BaNiSe₃ (barium nickel selenide) (P6₃/mmc)
functional: WC
electronic density of states near the Fermi level (within about 0.2 eV): 0.757 states/eV per atom

Sr₂CdPAs (P2₁/m)
functional: r²SCAN
heat of formation: -1.05 eV/atom

In₂Ga₂PAs₃ (P3m1)
functional: PET-MAD-S 1.6 (machine-learned potential)
remark: without LO-TO splitting
highest-frequency Γ mode without LO–TO splitting: 324 1/cm

AgIn3Sb2Te2 (P-4m2)
functional: r²SCAN+SOC
remark: doubtful: it includes the strain energy of another functional's geometry
heat of formation: -0.30 eV/atom

GaSnSb (P-3m1), +1.5% uniaxial strain along [1-100]
functional: r²SCAN
lowest zone-center optical phonon frequency (negative if imaginary): 32.05 1/cm

CdMg₂ZnSeTe₃ (Amm2)
functional: PET-MAD-S 1.6 (machine-learned potential)
compression modulus: 40 GPa

ordered Mg₀.₄Zn₀.₆O (Imm2)
functional: r²SCAN
lowest zone-center optical phonon frequency (negative if imaginary): 84.45 1/cm
Tr(κ_L)/3 at 300 K: 26.33 W/m·K
direction-averaged lattice contribution to the thermal conductivity at 300 K with every element isotopically pure: 28.05 W/m·K

intermetallic YAgAl (P-62m)
functional: LAK
electronic density of states near the Fermi level (within about 0.2 eV): 0.553 states/eV per atom

intermetallic PdAu₇ (Fm-3m)
functional: LDA
electronic density of states near the Fermi level (within about 0.2 eV): 0.313 states/eV per atom

strontium scandate (Cmcm)
functional: GGA-PBEsol
lowest zone-center optical phonon frequency (negative if imaginary): 94.71 1/cm
Tr(κ_L)/3 at 300 K: 8.020 W/m·K
direction-averaged lattice contribution to the thermal conductivity at 300 K with every element isotopically pure: 8.039 W/m·K

Zr2Al (I4/mcm)
functional: HSE
remark: without LO-TO splitting
highest-frequency Γ mode without LO–TO splitting: 363 1/cm

Li₂YO₆I (R-3)
functional: SevenNet-0+D3(BJ) (machine-learned potential)
heat of formation: -1.92 eV/atom

intermetallic AuCu₂Zn (P4/mmm)
functional: HSE
remark: without LO-TO splitting
highest-frequency Γ mode without LO–TO splitting: 194 1/cm

titanium(IV) nitride (R-3m)
functional: PET-OMat-S (machine-learned potential)
heat of formation: -1.31 eV/atom

Sn2Mg2S3Se (Pmm2)
functional: GGA-PBEsol
lowest zone-center optical phonon frequency (negative if imaginary): -87.11 1/cm

In₄AsBi₃ (P-43m)
functional: r²SCAN+D3(BJ)+SOC
volume: 35.5 A^3/atom

Ta₄ZnGeC₂ (P-6m2)
functional: HSEsol
electronic density of states near the Fermi level (within about 0.2 eV): 0.326 states/eV per atom

PtZr₂S₃Se₃ (P3m1)
functional: r²SCAN+rVV10
lowest zone-center optical phonon frequency (negative if imaginary): 23.12 1/cm

FrLuSe₂ (francium lutetium selenide) (P6₃/mmc)
functional: PET-MAD-S 1.6 (machine-learned potential)
remark: without LO-TO splitting
highest-frequency Γ mode without LO–TO splitting: 167 1/cm

YPd (Cmcm)
functional: r²SCAN
a: 3.726 Å
lattice parameter b: 10.46 Å
unit-cell parameter c: 4.575 Å
crystallographic density D_x: 7.274 g/cm3
⟨d_NN⟩: 2.904 Å
shortest Pd–neighbor distance in the first coordination shell: 2.903 Å

hexagonal perovskite barium nickelate
functional: r²SCAN
a: 5.649 Å
unit-cell parameter c: 4.779 Å
crystallographic density D_x: 6.136 g/cm3
⟨d_NN⟩: 2.060 Å
experiment: a = 5.64, c = 4.81 Å (2H hexagonal perovskite, powder, 300 K, XRD)

Ti₃Si₄C₇ (R3m), +2% equibiaxial strain in (10-10)
functional: r²SCAN
volume: 11.8 A^3/atom

intermetallic Ca₃Pt₄Zn (I4/mmm)
functional: r²SCAN
volume: 18.7 A^3/atom

intermetallic Co₃Pt₆NiPd₂ (P-1)
functional: GGA-PBEsol
crystallographic density D_x: 16.36 g/cm3
⟨d_NN⟩: 2.638 Å
a: 5.360 Å
lattice parameter b: 5.386 Å
unit-cell parameter c: 5.985 Å
average nearest-neighbor distance around Ni (CN = 12): 2.663 Å

GeTiO₄ (Cc), +1% equibiaxial strain in (100)
functional: G0W0+BSE
remark: doubtful: the step to a band edge, which was taken from another method's bands, may not hold here
energy of the first bright exciton: 5.265 eV

ordered Cd₀.₅Hg₀.₅S (P-4m2), under 4 GPa
functional: GGA-PBEsol
remark: without LO-TO splitting
highest-frequency Γ mode without LO–TO splitting: 303 1/cm

Ag₂CdGeSe₂Te₂ (C2)
functional: GGA-PBEsol
remark: without LO-TO splitting
highest-frequency Γ mode without LO–TO splitting: 248 1/cm

Co₂Si₂Ge (P-3m1)
functional: SevenNet-0 (machine-learned potential)
single-crystal elastic constant C44: 20.63 GPa
Poisson's ratio (Hill): 0.402
polycrystalline longitudinal elastic wave velocity v_l: 5.254 km s⁻¹
polycrystalline transverse sound velocity: 2.128 km s⁻¹
θ_D from the mean sound velocity: 306.6 K

Rb₂AuCuSe₂ (rubidium gold copper selenide) (C2/m), uniaxial ε_[001] = +2%, ε_⊥ = 0
functional: HSE
calculated band gap: 2.41 eV

Mg2ScPd2 (C2/m), -0.8% uniaxial strain along [001]
functional: GGA-PBEsol
lowest zone-center optical phonon frequency (negative if imaginary): 81.99 1/cm

B2 MnRh
functional: LDA
remark: not the ground state
calculated band gap: 0.00 eV

intermetallic FeNi₃ (I4/mmm)
functional: PBEsol+DMFT
largest persistent d-electron local moment in the paramagnet: 2.464 μ_B
maximum equal-time d-shell moment: 2.710 μ_B